DFT results

crystal & symmetry & case & method & result & measured \\
\hline
titanium dioxide & - & thin film exposing the (001) face, ~9 Å thick & DFT-PBEsol & unit-cell edge length a 3.716 Å; cell parameter along the b axis 5.903 Å; nearest-neighbor distance averaged over all atoms 1.837 Å; distance between the outermost atomic planes 7.718 Å & - \\
trigonal Sc4GeTe7 & No. 164 & - & r²SCAN+rVV10 & unit-cell edge length a 4.146 Å; c 23.86 Å & - \\
anti-K2NiF4-type Sr4Sb2O & - & - & DFT-PBEsol & unit-cell edge length a 4.926 Å; c 17.09 Å; mass density 4.884 g cm⁻³; nearest-neighbor distance averaged over all atoms 2.823 Å; min. internuclear distance 2.463 Å & - \\
monoclinic GeSi2O6 & No. 5 & germanium-site aluminum, substituted fraction x = 1/4 & DFT-PBE & unit-cell edge length a 8.900 Å; cell parameter along the b axis 5.020 Å; c 5.589 Å; average distance from the dopant site to its 4 nearest neighbors 1.752 Å; per-atom volume change ΔV/V_0 1.751 % & - \\
trigonal ordered Cd0.5Zn0.5O & No. 156 & cadmium-site indium (site 2 of 3), substituted fraction x = 1/12 & DFT-PBE & unit-cell edge length a 3.444 Å; c 17.00 Å; average distance from the dopant site to its 4 nearest neighbors 2.102 Å; per-atom volume change ΔV/V_0 0.366 % & - \\
rhombohedral scandium aluminum oxide (Sc3AlO6) & No. 146 & - & DFT-PBE & unit-cell edge length a 5.229 Å; c 13.96 Å; mass density 3.887 g cm⁻³; nearest-neighbor distance averaged over all atoms 1.989 Å; average bond length from Sc to its 6 closest atoms 2.137 Å & - \\
Ta2NbP3 & P-62m & - & DFT-r2SCAN & unit-cell edge length a 5.755 Å; c 3.318 Å; mass density 9.557 g cm⁻³; nearest-neighbor distance averaged over all atoms 2.535 Å; min. internuclear distance 2.534 Å & - \\
MgZnTe2 & P-4m2 & Ga substituting for Zn, 1 in 8 & DFT-PBEsol & unit-cell edge length a 4.425 Å; c 6.328 Å; average distance from the dopant site to its 4 nearest neighbors 2.782 Å; per-atom volume change ΔV/V_0 1.234 % & - \\
tetragonal potassium tetrafluoroaurate & No. 140 & - & DFT-PBE & unit-cell edge length a 6.218 Å; c 11.50 Å & a = 5.99, c = 11.38 Å (KBrF4 type, X-ray powder diffraction) \\
orthorhombic Mg14ZnGa intermetallic & No. 38 & magnesium-site gold (site 7 of 7), substituted fraction x = 1/28 & DFT-PBE & unit-cell edge length a 10.03 Å; cell parameter along the b axis 6.324 Å; c 10.81 Å; average distance from the dopant site to its 12 nearest neighbors 3.054 Å; per-atom volume change ΔV/V_0 -1.898 % & - \\
tetragonal manganese dioxide & No. 102 & manganese-site lead, substituted fraction x = 1/12 & DFT-PBE & unit-cell edge length a 4.495 Å; c 2.922 Å; average distance from the dopant site to its 6 nearest neighbors 2.112 Å; per-atom volume change ΔV/V_0 4.438 % & - \\
trigonal strontium calcium fluoride (Sr2CaF6) & No. 164 & - & DFT (LDA) & unit-cell edge length a 3.941 Å; c 9.621 Å & - \\
carbon & - & substitutional nitrogen in a sheet, substituted fraction x = 1/32 & DFT-PBEsol & unit-cell edge length a 2.454 Å; distance between the outermost atomic planes 0.000 Å; average distance from the dopant site to its 3 nearest neighbors 1.406 Å; change in the in-plane area per atom -0.411 % & - \\
CsAgO & I4/mmm & - & DFT-PBEsol & unit-cell edge length a 10.13 Å; c 6.146 Å & a = 10.243, c = 6.168 Å (diffraction) \\
MgZnSn2O6 & R3 & Sb substituting for Sn (site 2 of 2), 1 in 8 & DFT-PBEsol & unit-cell edge length a 5.309 Å; c 14.12 Å; average distance from the dopant site to its 6 nearest neighbors 2.050 Å; per-atom volume change ΔV/V_0 0.952 % & - \\
tetragonal Ag6InSn intermetallic & No. 123 & with +3% equibiaxial strain applied parallel to (001) & DFT (LDA) & unit-cell edge length a 5.960 Å; c 3.950 Å & - \\
tetragonal cobalt nickel silicide (Co2NiSi6) & No. 139 & - & DFT-PBE & unit-cell edge length a 3.800 Å; c 16.13 Å & - \\
hexagonal lithium sodium copper selenide (LiNa2CuSe2) & No. 187 & selenium-site arsenic (next to 3 Cu), substituted fraction x = 1/18 & DFT-PBEsol & unit-cell edge length a 4.135 Å; c 7.987 Å; average distance from the dopant site to its 3 nearest neighbors 2.337 Å; per-atom volume change ΔV/V_0 0.365 % & - \\
monoclinic gallium aluminum arsenide (GaAl5As6) & No. 8 & - & DFT-r2SCAN & unit-cell edge length a 14.89 Å; cell parameter along the b axis 4.006 Å; c 9.561 Å; angle β between the conventional lattice vectors a and c 105.8 ° & - \\
tetragonal ruthenium mercury silicide (Ru2HgSi) & No. 123 & - & DFT-PBEsol & unit-cell edge length a 2.917 Å; c 6.780 Å & - \\
rhombohedral ScAsSe2Te & No. 160 & tellurium-site bismuth, substituted fraction x = 1/7 & PBE+D3(BJ) & unit-cell edge length a 3.866 Å; c 27.86 Å; average distance from the dopant site to its 3 nearest neighbors 2.822 Å; per-atom volume change ΔV/V_0 0.001 % & - \\
trigonal AlGaB4N6 & No. 156 & boron-site silicon (site 3 of 4), Si doping level: 25% & DFT-PBE & unit-cell edge length a 2.819 Å; c 14.35 Å; average distance from the dopant site to its 4 nearest neighbors 1.824 Å; per-atom volume change ΔV/V_0 7.657 % & - \\
Rb2MoAgCl6 & Fm-3m & - & DFT-PBEsol & unit-cell edge length a 10.13 Å & - \\
orthorhombic Fe2CoNi intermetallic & No. 51 & - & DFT-PBEsol & unit-cell edge length a 4.958 Å; cell parameter along the b axis 3.487 Å; c 9.932 Å; mass density 8.872 g cm⁻³; nearest-neighbor distance averaged over all atoms 2.466 Å; average bond length from Ni to its 12 closest atoms 2.476 Å & - \\
rock salt lithium chloride & - & - & DFT-PBEsol & unit-cell edge length a 5.061 Å; mass density 2.172 g cm⁻³; nearest-neighbor distance averaged over all atoms 2.530 Å; average bond length from Li to its 6 closest atoms 2.530 Å & a = 5.14 Å (298 K), density = 2.1 g/cm³ (298 K) \\
ZrSeTe & P-6m2 & - & PBE+D3(BJ) & unit-cell edge length a 3.747 Å; c 13.16 Å & - \\
InAs & - & (110) film, about 9 Å thick & DFT-PBE & unit-cell edge length a 4.375 Å; cell parameter along the b axis 6.187 Å; nearest-neighbor distance averaged over all atoms 2.659 Å; distance between the outermost atomic planes 7.124 Å & - \\
trigonal ordered Mg0.5Zn0.5O & No. 156 & magnesium-site lanthanum (site 2 of 2), La doping level: 12.5% & DFT-PBE & unit-cell edge length a 3.373 Å; c 10.52 Å; average distance from the dopant site to its 4 nearest neighbors 2.253 Å; per-atom volume change ΔV/V_0 5.612 % & - \\
monoclinic B2NP & No. 8 & nitrogen-site silicon (site 1 of 3), substituted fraction x = 1/8 & DFT-PBE & unit-cell edge length a 10.32 Å; cell parameter along the b axis 5.825 Å; c 6.053 Å; average distance from the dopant site to its 4 nearest neighbors 1.981 Å; per-atom volume change ΔV/V_0 4.618 % & - \\
KLuS2 & R-3m & - & DFT-PBE & unit-cell edge length a 3.976 Å; c 22.07 Å & a = 3.947, c = 21.79 Å (α-NaFeO2 type, X-ray diffraction) \\
copper monotelluride & - & two-dimensional (2D) nanosheet & DFT-PBE & unit-cell edge length a 3.247 Å; cell parameter along the b axis 4.054 Å; distance between the outermost atomic planes 3.840 Å & - \\
rhombohedral Li5Sn2 intermetallic & No. 166 & - & DFT-PBE & unit-cell edge length a 4.710 Å; c 19.75 Å; mass density 3.572 g cm⁻³; nearest-neighbor distance averaged over all atoms 2.783 Å; min. internuclear distance 2.767 Å & a = 4.74, c = 19.83 Å (single crystal, X-ray diffraction), density = 3.56 g/cm³ \\